First-principles data

TaHfC [P3m1] by optB88-vdW (remark: doubtful: it includes the strain energy of another functional's geometry) → ΔH<sub>f</sub> -0.67 eV/atom
GaScBN3 [P3m1] by GGA-PBE → computed E<sub>g</sub>^dir 2.328 eV
iridium ruthenium nickel silicide IrRuNi<sub>2</sub>Si<sub>4</sub> [Pm] by PET-OMat-S (machine-learned potential) → lowest zone-centre optic mode frequency (negative when imaginary) 121.0 cm-1
Ge<sub>2</sub>O<sub>8</sub>WZr [Cmm2] by GGA-PBEsol → ρ 7.000 g/cm^3, average nearest-neighbor distance ⟨d<sub>NN</sub>⟩ 1.943 Å, length of lattice vector a 6.446 Å, lattice constant b 6.475 Å, lattice parameter c 6.233 Å, ⟨d⟩ from the Zr site to its 6 NNs 2.088 Å
ordered Hf<sub>0.5</sub>Zr<sub>0.5</sub>Si [Pmc2<sub>1</sub>], -0.8% (010) biaxial strain by GGA-PBE → DOS within ~0.2 eV of E<sub>F</sub> 0.251 states/eV per atom, E<sub>strained</sub> − E<sub>unstrained</sub> 2.225 meV/atom, average in-plane stress (σ<sub>xx</sub> + σ<sub>yy</sub>)/2 (tensile > 0) -2.561 GPa
intermetallic Ni<sub>4</sub>Au<sub>3</sub>Ag<sub>2</sub>Sn<sub>3</sub> [P-3m1] by GGA-PBEsol → ρ 12.38 g/cm^3, average nearest-neighbor distance ⟨d<sub>NN</sub>⟩ 2.622 Å, length of lattice vector a 4.423 Å, lattice parameter c 11.06 Å, average distance from the Ni site to its first coordination shell 2.802 Å
ZrO2 [P42/nmc], +1.5% biaxial strain in the (001) plane by rigid-ion Morse (force field) (remark: doubtful) → volume per atom 11.3 A^3/atom [observed: unstrained ZrO2 (P42/nmc): volume 11.16 Å³/atom (diffraction)]
CNNbTa [P3m1], -1.2% (0001) biaxial strain by GGA-PBE → DOS within ~0.2 eV of E<sub>F</sub> 0.588 states/eV per atom, E<sub>strained</sub> − E<sub>unstrained</sub> 2.658 meV/atom, average in-plane stress (σ<sub>xx</sub> + σ<sub>yy</sub>)/2 (tensile > 0) -2.716 GPa
titanium vanadium tungsten nitride TiVW<sub>2</sub>N<sub>2</sub> [C222<sub>1</sub>] by DFT-LDA → DOS within ~0.4 eV of E<sub>F</sub> 0.450 states/eV per atom
T2-B<sub>2</sub>SiV<sub>5</sub>, +1.6% (100) biaxial strain by r2SCAN+rVV10 → DOS within ~0.4 eV of E<sub>F</sub> 0.442 states/eV per atom
Ga6AlSb7 [Imm2], +0.5% biaxial strain in the (001) plane by r²SCAN → volume per atom 29.1 A^3/atom
cadmium tin oxide CdSnO<sub>2</sub> [P4/nmm], pressurized to 4.5 GPa by r²SCAN → length of lattice vector a 4.041 Å, lattice parameter c 9.102 Å, ρ 5.879 g/cm^3, average nearest-neighbor distance ⟨d<sub>NN</sub>⟩ 2.213 Å, shortest Sn–neighbor distance in the first coordination shell 2.262 Å, maximum distance from Sn to its first-shell neighbors 2.262 Å
PbSeSnTe [R3m] by GGA-PBEsol → volume per atom 29.7 A^3/atom
ordered In<sub>0.25</sub>Ga<sub>0.75</sub>P [R3m], -1.5% (0001) biaxial strain by GGA-PBEsol → harmonic average of the effective mass of holes over crystal directions 0.244 m_0, E<sub>strained</sub> − E<sub>unstrained</sub> 5.600 meV/atom, average in-plane stress (σ<sub>xx</sub> + σ<sub>yy</sub>)/2 (tensile > 0) -2.748 GPa
lithium titanium telluride LiTiTe<sub>2</sub> [P-3m1] by DFT-LDA → computed bandgap energy 0.00 eV
scandium indium gallium oxide ScInGa<sub>2</sub>O<sub>6</sub> [P3m1], (0001) plane strained biaxially by +1%, remaining dimensions unchanged by r2SCAN0 → computed bandgap energy 4.58 eV
intermetallic Zr<sub>6</sub>GaAl<sub>5</sub> [C2/m] by PET-OMAD-S (machine-learned potential) → bulk elastic modulus 103 GPa
ReSSe [R3m] by DFT-LDA → DOS within ~0.2 eV of E<sub>F</sub> 0.651 states/eV per atom, average band velocity magnitude at E<sub>F</sub> 3.689 10⁵ m/s
CuI [P3m1] by MACE-MPA-0+D3(BJ) (machine-learned potential) → volume per atom 25.3 A^3/atom [observed: CuI (F-43m): volume 29.08 Å³/atom (diffraction)]
ordered Ge<sub>2.5</sub>Si<sub>0.5</sub>N<sub>4</sub> [R-3m] by HSE06@PBE → computed bandgap energy 3.26 eV
indium gallium aluminum selenide In<sub>2</sub>GaAlSe<sub>6</sub> [R3], uniaxial [0001] strain of +1.5% by GGA-PBEsol → avg. transverse strain ε<sub>T</sub> -0.367 %
titanium platinum palladium silicide TiPtPd<sub>2</sub>Si<sub>4</sub> [Pm] by PET-OMAD-S (machine-learned potential) → volume per atom 14.8 A^3/atom
As<sub>2</sub>Ga<sub>3</sub>Sb [I-4m2] by PET-OMAD-S+D3(BJ) (machine-learned potential) → volume per atom 23.7 A^3/atom
GaAlO3 [R32], +1% biaxial strain in the (0001) plane by GGA-PBEsol → perpendicular strain ε<sub>⊥</sub> along the (0001) normal -0.629 %
lutetium scandium tantalum selenide LuScTa<sub>2</sub>Se<sub>8</sub> [Cm] by GGA-PBE → volume per atom 27.6 A^3/atom
hafnium niobium oxide Hf<sub>3</sub>NbO<sub>8</sub> [Pmm2] by SevenNet-l3i5 (machine-learned potential) → lowest zone-centre optic mode frequency (negative when imaginary) 50.62 cm-1
barium zirconium hafnium oxide Ba<sub>2</sub>Zr<sub>2</sub>Hf<sub>3</sub>O<sub>12</sub> [R-3] by PET-OMat-S (machine-learned potential) → C<sub>44</sub> 55.19 GPa, ν<sub>VRH</sub> 0.283, longitudinal sound velocity v<sub>l</sub> (polycrystalline) 5.346 km/s, transverse acoustic velocity v<sub>T</sub> in polycrystalline form 2.941 km/s, Debye temperature from elastic constants 400.8 K
vanadium selenide V<sub>3</sub>Se<sub>4</sub> [C2/m], AFM, alternating (010) planes by vdW-DF-cx (remark: doubtful: it includes the strain energy of another functional's geometry) → energy relative to the ferromagnetically initialized configuration 0.59 meV per V atom
HfSSe, isolated sheet by HSE (remark: doubtful) → conduction band minimum below the vacuum level 4.75 eV
intermetallic RhCo<sub>3</sub> [P-6m2] by GGA-PBEsol (remark: doubtful: it includes the strain energy of another functional's geometry) → ΔE relative to Cmmm -9.40 meV/atom
zinc-blende ZnS [F-43m], at 6 GPa by GGA-PBEsol → volume per atom 18.0 A^3/atom [observed: ZnS (F-43m) at ambient pressure: volume 19.09 Å³/atom (diffraction)]
BiCa<sub>2</sub>PSr [P4/mmm] by MACE-MPA-0 (machine-learned potential) → volume per atom 32.3 A^3/atom